Chlorine substituting for selenium (Cl$_{\mathrm{Se}}$) in ordered ZnS$_{0.25}$Se$_{0.25}$Te$_{0.5}$ [No. 82] (1 out of 4) was studied in HSE06, where its calculated widest gap in the density of states around E$_F$ equals 2.156 eV and its calculated ε(lowest unoccupied) − ε(highest occupied) equals 0.000 eV.
Within AM05, neutral antisite tin on the silicon sublattice (Sn$_{\mathrm{Si}}$) in ordered Sn$_{0.25}$Ge$_{0.25}$Si$_{0.5}$O$_2$ [No. 81] (supercell of 24 atoms) is found to have a calculated widest gap in the density of states around E$_F$ of 3.538 eV and a calculated ε(lowest unoccupied) − ε(highest occupied) of 3.538 eV.
Within HISS, BaCu2O2 [I41/amd] is found to have a calculated widest gap in the density of states around E$_F$ of 3.141 eV and a calculated ε(lowest unoccupied) − ε(highest occupied) of 3.141 eV.
Sulfur substituting for iodine (S$_{\mathrm{I}}$) in NbSe$_2$IBr [No. 2] (1 out of 6) was studied in rVV10 (remark: doubtful), where its calculated widest gap in the density of states around E$_F$ equals 0.275 eV.
pseudo-hollandite TlCr$_5$Se$_8$ was studied in r2SCAN, where its calculated widest gap in the density of states around E$_F$ equals 0.422 eV and its calculated ε(lowest unoccupied) − ε(highest occupied) equals 0.422 eV.
Phosphorus substituting for sulfur (P$_{\mathrm{S}}$) (site 4 of 7) in tin gallium sulfide SnGa$_4$S$_7$ [No. 7] (1 out of 14) was studied in PBEsol, where its calculated widest gap in the density of states around E$_F$ equals 1.876 eV and its calculated ε(lowest unoccupied) − ε(highest occupied) equals 0.000 eV. In the lab, undoped SnGa4S7 (monoclinic, Pc) shows a band gap of 3.1 eV.
Antimony substituting for bismuth (Sb$_{\mathrm{Bi}}$) in potassium yttrium bismuth sulfide K$_2$YBiS$_4$ [No. 10] (1 out of 4) was studied in HISS+SOC, where its calculated widest gap in the density of states around E$_F$ equals 2.232 eV and its calculated ε(lowest unoccupied) − ε(highest occupied) equals 2.232 eV.
Neutral oxygen at an interstitial site (O$_{\mathrm{i}}$) in potassium copper tantalum selenide KCu$_2$TaSe$_4$ [No. 6] (supercell of 32 atoms) was studied in DD-r²SCANH, where its calculated widest gap in the density of states around E$_F$ equals 2.836 eV and its calculated ε(lowest unoccupied) − ε(highest occupied) equals 2.836 eV.
Within HSE06, bismuth substituting for lead (Bi$_{\mathrm{Pb}}$) (site 3 of 3) in lead hafnium zirconium oxide Pb$_3$HfZr$_2$O$_9$ [No. 156] (1 out of 9) is found to have a calculated widest gap in the density of states around E$_F$ of 4.008 eV and a calculated ε(lowest unoccupied) − ε(highest occupied) of 0.000 eV.
MgGa$_5$AlN$_2$P$_5$ [No. 1] (far configuration) was studied in MS2, where its calculated widest gap in the density of states around E$_F$ equals 0.953 eV and its calculated ε(lowest unoccupied) − ε(highest occupied) equals 0.000 eV.
Within HSE06, aluminum substituting for lead (Al$_{\mathrm{Pb}}$) (site 1 of 3) in strontium lead titanium oxide SrPb$_3$Ti$_4$O$_{12}$ [No. 38] (1 out of 6) is found to have a calculated widest gap in the density of states around E$_F$ of 2.720 eV, a calculated ε(lowest unoccupied) − ε(highest occupied) of 0.191 eV, a total spin moment per cell of 1 μB and a maximum local spin moment of 0.254 μB.
Within HSE06, the neutral iodine self-interstitial (I$_{\mathrm{i}}$) in CaTlTeI [No. 160] (supercell of 28 atoms) is found to have a calculated widest gap in the density of states around E$_F$ of 2.436 eV and a calculated ε(lowest unoccupied) − ε(highest occupied) of 0.000 eV.
A neutral As vacancy (site 1 of 6) in GaAl2As3 [Pm] (24-atom cell) was studied in DD-RSH-CAM (remark: doubtful), where its calculated widest gap in the density of states around E$_F$ equals 0.277 eV, its total spin moment per cell equals 0.000 μB and its maximum local spin moment equals 0.000 μB.
Within r²SCAN50, the neutral silicon self-interstitial (Si$_{\mathrm{i}}$) in ordered Sn$_{0.5}$Ge$_{0.0625}$Si$_{0.4375}$ [No. 81] (supercell of 32 atoms) is found to have a calculated widest gap in the density of states around E$_F$ of 1.790 eV and a calculated ε(lowest unoccupied) − ε(highest occupied) of 1.790 eV.
A neutral selenium vacancy (V$_{\mathrm{Se}}$) (next to 1 Cd, 1 Hg and 2 Pb) in lead cadmium mercury selenide PbCd$_2$Hg$_2$Se$_5$ [No. 1] (supercell of 30 atoms) was studied in HSE12s, where its calculated widest gap in the density of states around E$_F$ equals 0.914 eV and its calculated ε(lowest unoccupied) − ε(highest occupied) equals 0.914 eV.
Within HSE06, sulfur substituting for oxygen (S$_{\mathrm{O}}$) (2-fold site) in NiZnGeO$_4$ [No. 63] (1 out of 16) (remark: not the ground state) is found to have a calculated widest gap in the density of states around E$_F$ of 2.820 eV, a calculated ε(lowest unoccupied) − ε(highest occupied) of 2.820 eV, a total spin moment per cell of 8 μB and a maximum local spin moment of 1.760 μB.
Neutral antisite sulfur on the mercury sublattice (S$_{\mathrm{Hg}}$) (site 2 of 2) in ordered Hg$_{0.25}$Zn$_{0.75}$S [No. 6] (supercell of 32 atoms) was studied in r2SCAN, where its calculated widest gap in the density of states around E$_F$ equals 0.640 eV and its calculated ε(lowest unoccupied) − ε(highest occupied) equals 0.640 eV.
Within HSE06, neutral oxygen at an interstitial site (O$_{\mathrm{i}}$) in lead cadmium telluride PbCd$_2$Te$_3$ [No. 8] (supercell of 36 atoms) is found to have a calculated widest gap in the density of states around E$_F$ of 1.502 eV and a calculated ε(lowest unoccupied) − ε(highest occupied) of 1.502 eV.
Within HSE06, the potassium tantalum bismuth oxide K$_4$Ta$_3$BiO$_{12}$ [No. 229] is found to have a calculated widest gap in the density of states around E$_F$ of 2.296 eV and a calculated ε(lowest unoccupied) − ε(highest occupied) of 2.296 eV.
Neutral antisite lead on the tin sublattice (Pb$_{\mathrm{Sn}}$) in Pb$_3$SnSe$_3$Te [No. 38] (supercell of 32 atoms) was studied in PBEsol (remark: doubtful: the k-points may have missed a band edge, or a crossing of bands), where its calculated widest gap in the density of states around E$_F$ equals 0.270 eV.
Tellurium substituting for germanium (Te$_{\mathrm{Ge}}$) in kesterite CZGeS (1 out of 5) was studied in r²SCAN+SOC, where its calculated widest gap in the density of states around E$_F$ equals 0.981 eV and its calculated ε(lowest unoccupied) − ε(highest occupied) equals 0.981 eV. Experimentally, undoped Cu2ZnGeS4 (I-4) has a band gap of 2.25 eV (single crystal, spectroscopic ellipsometry at room temperature).
the cesium titanium phosphide Cs$_2$TiP$_2$ [No. 72] was studied in DD-RSH-CAM, where its calculated widest gap in the density of states around E$_F$ equals 1.337 eV and its calculated ε(lowest unoccupied) − ε(highest occupied) equals 1.337 eV.
Within r2SCAN, a neutral yttrium vacancy (V$_{\mathrm{Y}}$) in yttrium scandium aluminum nitride YSc$_4$AlN$_6$ [No. 25] (supercell of 48 atoms) (remark: doubtful: the moment doesn't fit the electron count, so bands are partly filled on this k-mesh) is found to have a calculated widest gap in the density of states around E$_F$ of 0.462 eV and a calculated ε(lowest unoccupied) − ε(highest occupied) of 0.000 eV.
Within HSE06, Rb$_2$PtC$_4$N$_4$ [No. 15] is found to have a calculated widest gap in the density of states around E$_F$ of 3.818 eV and a calculated ε(lowest unoccupied) − ε(highest occupied) of 3.818 eV.